First-principles data

MACE-MPA-0 (machine-learned potential) gives cubic CaLaFe<sub>2</sub>O<sub>6</sub> [Fm-3m, cubic] a bulk modulus B of 160 GPa.
r2SCAN gives monoclinic Mg<sub>3</sub>Zn<sub>2</sub>CdO<sub>6</sub> [Pm, monoclinic] a computed direct gap E<sub>g</sub>,dir of 1.662 eV.
PET-MAD-S 1.6 (machine-learned potential) predicts that L12 YAl<sub>3</sub> has a frequency of the lowest Γ-point optical mode (negative values denote imaginary frequencies) of 154.3 1/cm.
LDA predicts that TiMn2 [P63/mmc] has an average volume per atom of 12 Å3/atom. Measurements on TiMn2 (P63/mmc) find a volume of 13.38 Å³/atom (diffraction).